tetragonal MnZn$_{3}$ (P4/mmm, no. 123) was studied in WC, where its net magnetization equals 0.00 μ_B/atom.
Within rSCAN, cubic Mg$_{2}$TlAl (F$\bar{4}$3m, no. 216) is found to have an enthalpy of formation of 0.16 eV atom⁻¹.
tetragonal Ni$_{4}$MnCu$_{3}$ (I4/mmm, no. 139) was studied in PBE, where its cell volume per atom equals 11.5 Å^3/atom.
Within r²SCAN, hexagonal TiMoN$_{2}$ (P6$_{3}$/mmc, no. 194) (under 4 GPa) is found to have a cell volume per atom of 9.7 Å^3/atom.
Within GFN1-xTB (tight binding), monoclinic ordered In$_{0.5}$Al$_{0.25}$Ga$_{0.25}$N (Cm, no. 8) (+0.5% isotropic strain within the (100) plane) is found to have a strain-induced change in total energy of 0.379 meV per atom and an average in-plane normal stress (+ tensile, − compressive) of 0.802 GPa.
Within PBEsol, tetragonal ordered CdSe$_{0.5}$S$_{0.5}$ (P$\bar{4}$m2, no. 115) (+1.5% (001) biaxial strain, out-of-plane dimension fixed) (remark: without LO-TO splitting) is found to have a highest-frequency Γ mode without LO–TO splitting of 238 cm-1.
Within HSEsol, cubic Sr$_{2}$MgReO$_{6}$ (Fm$\bar{3}$m, no. 225) is found to have a net magnetization of 0.10 μ_B/atom.
As measured, Au2Pb (Fd-3m) has a volume of 20.75 Å³/atom (diffraction). C15 Au$_{2}$Pb was studied in PBE, where its cell volume per atom equals 22.3 Å^3/atom.